{"formula": "CaRuGa2(100) slab", "sg": "Pnma", "case": "11.0-Å-thick slab", "xc": "HISS", "remark": "doubtful", "work function φ [eV]": 4.2}
{"formula": "LaPS", "sg": "Pnma", "xc": "r²SCAN", "ΔHf [eV/atom]": -1.9}
{"formula": "ordered Hf0.6Ti0.4S2", "case": "P_{S} defect (site 3 of 5) in a sheet, 1 of 20 replaced", "xc": "r2SCAN+D3(BJ)", "remark": "doubtful", "work function φ [eV]": 6.5}
{"formula": "CaPd4In2(100) slab", "sg": "I4/mcm", "case": "7.9-Å-thick slab", "xc": "GAM", "work function φ [eV]": 4.1}
{"formula": "langasite-type Ba3Ga3Si2TaO14", "case": "Ge_{Ga} defect, 1 of 6 replaced", "xc": "r2SCAN+D3(BJ)", "net μ_spin per cell [μB]": 1, "highest spin magnetic moment among all atomic sites [μB]": 0.179}
{"formula": "Rb2TeBr4I2(101) slab", "sg": "I4/m", "case": "19.1-Å-thick slab", "xc": "r2SCAN+rVV10", "ionisation energy [eV]": 6.0}
{"formula": "scheelite-type CaWO4", "case": "Au_{W} defect, 1 of 8 replaced", "xc": "HISS", "calculated energy of the lowest unoccupied state relative to the highest occupied state [eV]": 0.813, "net μ_spin per cell [μB]": 3, "highest spin magnetic moment among all atomic sites [μB]": 0.545}
{"formula": "Zr3Ta5C8", "sg": "Cm", "xc": "r²SCAN", "unit-cell parameter a [Å]": 5.567, "b-axis lattice constant [Å]": 3.214, "unit cell dimension c [Å]": 21.13}
{"formula": "PdAu2Al6(001) slab", "sg": "Immm", "case": "19.0-Å-thick slab", "xc": "HSE", "calculated band-gap energy [eV]": 0.0}
{"formula": "Ca2TaPt3Si4", "sg": "P-4m2", "case": "neutral Si vacancy (site 1 of 3), 40-atom cell, from the pure elements", "xc": "r²SCAN", "defect formation energy [eV]": 1.2}
{"formula": "TaCoNi2", "case": "film with its surfaces parallel to the (100) planes, ~7 Å thick", "xc": "GGA-PBEsol", "unit-cell parameter a [Å]": 3.622, "b-axis lattice constant [Å]": 7.215, "average nearest-neighbour interatomic distance [Å]": 2.470, "vertical distance between the top and bottom atoms [Å]": 5.388}
{"formula": "Fe2AlB2", "sg": "P4/mbm", "case": "Pb_{Al} defect, 1 of 6 replaced", "xc": "r²SCAN", "DOS near EF (about ±0.4 eV) [states/eV per atom]": 0.205, "spin polarization near EF [%]": 4.47, "net μ_spin per cell [μB]": 18.56, "highest spin magnetic moment among all atomic sites [μB]": 1.667}
{"formula": "La4AsTe7", "sg": "P-4m2", "case": "neutral H_{i} defect, relative to the pure elements, supercell of 24 atoms", "xc": "r²SCAN", "defect formation energy [eV]": 1.4}
{"formula": "PdCu2(001) slab", "sg": "I4/mmm", "case": "17.8-Å-thick slab", "xc": "DFT-LDA", "remark": "doubtful: it includes the strain energy of another functional's geometry", "γ_surf [J m-2]": 2.1}
{"formula": "Rb5CuO2Te", "sg": "P4/mmm", "xc": "BEEF-vdW", "volume per atom [Å^3/atom]": 35}
{"formula": "Ba3SrAs", "sg": "R-3m", "case": "La_{Ba} defect, 1 of 21 replaced", "xc": "HSE", "remark": "doubtful: it includes the strain energy of another functional's geometry", "substitutional energy [eV]": 0.2}
{"formula": "TaW4Ir5(110) slab", "sg": "P4/mmm", "case": "5.9-Å-thick slab", "xc": "r²SCAN", "calculated band-gap energy [eV]": 0.0}
{"formula": "Ca3Cu2O5(010) slab", "sg": "Immm", "case": "3.8-Å-thick slab", "xc": "r2SCAN+D4", "remark": "doubtful: the gap is so narrow that the bands may be crossed or inverted", "calculated band-gap energy [eV]": 0.0}
{"formula": "IrRhGe4(110) slab", "sg": "I4_1/amd", "case": "4.2-Å-thick slab", "xc": "rVV10", "DOS near EF (about ±0.2 eV) [states/eV per atom]": 0.466}
{"formula": "UIrAl", "sg": "P-62m", "xc": "GGA-PBEsol", "unit-cell parameter a [Å]": 6.795, "unit cell dimension c [Å]": 4.085, "density ρ [g cm⁻³]": 13.94, "average nearest-neighbour interatomic distance [Å]": 2.704, "shortest interatomic distance [Å]": 2.598, "expt.": "a = 6.958 Å (295 K)"}
{"formula": "Nb6WMo5(001) slab", "sg": "Immm", "case": "6.8-Å-thick slab", "xc": "r²SCAN", "γ_surf [J m-2]": 2.8}
{"formula": "In7GeN6As2", "sg": "P1", "case": "two dopants in close proximity", "xc": "HSE03", "remark": "doubtful: it includes the strain energy of another functional's geometry", "binding energy Eb of the defect pair (negative for attraction) [eV]": -0.209}
{"formula": "Hg2SiTe4", "sg": "I-42m", "xc": "vdW-DF2", "calculated maximum gap around the Fermi energy [eV]": 0.582, "calculated energy of the lowest unoccupied state relative to the highest occupied state [eV]": 0.582}
{"formula": "Sc6RuTe2", "sg": "P31m", "case": "I substituting for Te, 1 in 6", "xc": "optPBE-vdW", "DOS near EF (about ±0.4 eV) [states/eV per atom]": 0.972}
{"formula": "LaPdGeP(100) slab", "sg": "P4/nmm", "case": "10.4-Å-thick slab", "xc": "r²SCAN", "DOS near EF (about ±0.2 eV) [states/eV per atom]": 0.568}
{"formula": "TiNb2Zn6", "sg": "P6/mmm", "xc": "PET-OMat-S (machine-learned potential)", "min. optical phonon freq. at Γ (imag. as negative) [cm-1]": 85.08}
{"formula": "U3O8", "sg": "Cmmm", "case": "(100) surface, 10.4 Å film", "xc": "HSE12", "highest spin magnetic moment among all atomic sites [μB]": 0.847}
{"formula": "In3Bi3Se8", "sg": "R-3m", "xc": "HSE", "calculated band-gap energy [eV]": 0.0}
{"formula": "Zr3NbN3(001) slab", "sg": "Cmcm", "case": "9.2-Å-thick slab", "xc": "WC", "DOS near EF (about ±0.2 eV) [states/eV per atom]": 0.552}
{"formula": "Cu2HgGeSe2Te2", "sg": "Fmm2", "case": "(110) surface, 8.9 Å film", "xc": "HSE", "calculated smallest direct gap [eV]": 0.503}
{"formula": "TiTe4", "sg": "P4/mcc", "xc": "GGA-PBEsol", "elastic constant C33 [GPa]": 43.02, "elastic constant C44 [GPa]": 17.52, "Poisson's ratio (Hill)": 0.241, "polycrystalline P-wave velocity [km/s]": 3.155, "aggregate shear-wave velocity VS [km/s]": 1.844, "ΘD (elastic) [K]": 201.2}
{"formula": "Mg7PbGe4", "sg": "C2/m", "case": "close pair", "xc": "HSE", "DOS near EF (about ±0.4 eV) [states/eV per atom]": 0.236}